Computed values

spinel cadmium gallate, H_{i} center | the study of a defect (r2SCAN, against HSE06's band edges) | defect formation energy for a midgap Fermi level, minimized over the allowed atomic chemical potentials: 0.29 eV
B2 Cd4 Hg1 O10 Pb1 (Pnma), (110) face | r²SCAN | surface energy γ: 0.66 J m⁻²
silica (I-43m) | r²SCAN | average volume per atom: 18.7 Å^3/atom [measured: SiO2 (P3221): volume = 12.54 Å³/atom (diffraction)]
Ga1 Hf3 N2 (P63/mmc), (20-21) face | r²SCAN | surface energy γ: 1.85 J m⁻²
Al1 Ge1 Pt3 Si1 (P21/c), (100) face, slab: large | the study of adsorption in BEEF-vdW (on RPBE's structures) | Bayesian error estimate σ for the adsorption energy of hydrogen (BEEF-vdW): 0.14 eV | BEEF-vdW uncertainty in the adsorption energy of CO: 0.16 eV | standard deviation of E_ads(H) − E_ads(CO) over the BEEF-vdW ensemble: 0.12 eV
aluminum arsenite (R-3) | HSE06 | average volume per atom: 14.5 Å^3/atom
Ba5 Ge2 N6 (C2/c) | r2SCAN+rVV10 | rigidity modulus: 26 GPa | E: 69 GPa
In1 O6 Sc3 (Ia-3) | HSE06 | enthalpy of formation: -3.19 eV atom⁻¹